AlTaO4 (I41md) by GGA-PBE => calculated direct band gap 2.620 eV
(100)-oriented SrSnN2 surface (P4/nmm), film thickness 8.0 Å by GGA-PBEsol => calculated direct band gap 0.207 eV
SiGe (Imm2), (010) surface, 12.9 Å film, hydrogen-capped by GGA-PBEsol => calculated direct band gap 0.577 eV
Sb2Se3 (Pnma) by r2SCAN0 => calculated direct band gap 1.977 eV [experiment: smallest direct gap = 1.17 eV (orthorhombic, 298 K)]
Sb2Te3 (R-3m), 2D sheet, 3-layer-thick film by PBE+D3(BJ) => calculated direct band gap 0.256 eV
InSe (Pnnm) by HSE06@PBE => calculated direct band gap 1.675 eV [experiment: InSe (layered): smallest direct gap = 1.42 eV (optical)]
(100)-oriented HgTeWO6 surface (P-421m), film thickness 5.3 Å by HSE06@PBE => calculated direct band gap 4.428 eV
MgHgZnS3 (P3m1) by revPBE => calculated direct band gap 1.046 eV
alpha-GeSe (Pnma), 2D sheet, number of layers: 1 by HSE06@PBE => calculated direct band gap 1.616 eV [experiment: GeSe (Pnma): smallest direct gap = 1.52 eV (nanostructure, 4 layers, diffuse reflectance)]
CsRbI2 (R-3m), (11-20) surface, 10.8 Å film by GGA-PBE => calculated direct band gap 3.430 eV
(11-20)-oriented MgSiN2 surface (P3m1), film thickness 4.7 Å by r2SCAN meta-GGA => calculated direct band gap 1.914 eV [experiment: MgSiN2 (Pna21): smallest direct gap = 6.35 eV (film, optical transmittance)]
Ge2SeTe (P21/m) by DFT-LDA => calculated direct band gap 0.510 eV
(010)-oriented Zn2SO surface (Cm), film thickness 15.6 Å by GGA-PBEsol => calculated direct band gap 1.732 eV
KCl, (110) thin film, ~8 Å thick by HSE06 hybrid DFT => calculated direct band gap 5.265 eV
Tl2O (R-3m), 2D sheet, 2-layer-thick film by LDA (VWN) => calculated direct band gap 0.940 eV
(11-20)-oriented AgHF2 surface (R-3m), film thickness 9.3 Å by GGA-PBE => calculated direct band gap 1.789 eV